RbLi2InCl6 [#148] / DFT-PBEsol / bulk modulus B: 16 GPa
TiIn2 [#65] / MACE-MPA-0 (machine-learned potential) / bulk modulus B: 79 GPa
ScNi2Al2 [#129] / SevenNet-0 (machine-learned potential) / bulk modulus B: 110 GPa
Ge2Bi2S5 [#164] / rVV10 / bulk modulus B: 44 GPa
Na2PbGeCl6 [#146] / DFT-PBEsol / bulk modulus B: 19 GPa
ordered Mg0.25Cd0.5Zn0.25Te [#8] / DFT-PBEsol / bulk modulus B: 42 GPa
NbSnPb [#9] / DFT-PBEsol / bulk modulus B: 101 GPa
TaVCuPtPd12 [#71] / PET-OMAD-S (machine-learned potential) / bulk modulus B: 205 GPa
BaCaMnCoO5 [#139] / PET-OMat-S (machine-learned potential) / bulk modulus B: 110 GPa
CdSnAsSb [#24] / PET-OMAD-S+D3(BJ) (machine-learned potential) / bulk modulus B: 52 GPa
Ta2BP [#194] / DFT-PBEsol / bulk modulus B: 236 GPa
ordered PbCdSn2Te0.5S3.5 [#8] / PET-OMat-S (machine-learned potential) / bulk modulus B: 25 GPa
Hf3TaS2Te3Se3 [#6] / r²SCAN+D3(BJ) / bulk modulus B: 31 GPa
RbLi2BiCl6 [#148] / DFT-PBEsol / bulk modulus B: 15 GPa
VCr3Pt12 [#229] / DFT-r2SCAN / bulk modulus B: 242 GPa
MnIr5 [#65] / DFT-PBEsol / bulk modulus B: 341 GPa
Sc2BiSbTe6 [Cm] / PET-OMAD-S+D3(BJ) (machine-learned potential) / bulk modulus B: 44 GPa
WRuCu2 [#123] / MACE-MPA-0 (machine-learned potential) / bulk modulus B: 243 GPa
Hf4NbMoC5N [P1] / PET-MAD-S 1.6 (machine-learned potential) / bulk modulus B: 241 GPa
BaTiV2O8 [#164] / DFT-PBEsol / bulk modulus B: 76 GPa
Co3Ag [#187] / DFT-PBEsol / bulk modulus B: 191 GPa
Sb2SSe2 [#160] / PET-OMat-S+D3(BJ) (machine-learned potential) / bulk modulus B: 38 GPa
NbSiC2 [#31] / PET-OMat-S (machine-learned potential) / bulk modulus B: 191 GPa
rocksalt KH / CHGNet 0.3.0 (machine-learned potential) / bulk modulus B: 25 GPa; vs lab value: bulk modulus = 15.6 GPa (powder, high-pressure X-ray diffraction)
RaCuB2O5 [C2] / DFT-PBEsol / bulk modulus B: 58 GPa
RhPdCuIn [#216] / PET-OMat-S (machine-learned potential) / bulk modulus B: 151 GPa
Mg2SeI2 [P-3m1] / PET-OMAD-S+D3(BJ) (machine-learned potential) / bulk modulus B: 36 GPa
Zr6MnSn2 [#189] / DFT-PBEsol / bulk modulus B: 115 GPa
B5P2AsBi2 [#1] / PET-MAD-S 1.6 (machine-learned potential) / bulk modulus B: 121 GPa
Zr6ON [#149] / MACE-MPA-0 (machine-learned potential) / bulk modulus B: 131 GPa
Li3AcAsP [#12] / DFT-r2SCAN / bulk modulus B: 53 GPa
ordered Sc0.25Al0.75N [#215] / optB86b-vdW / bulk modulus B: 181 GPa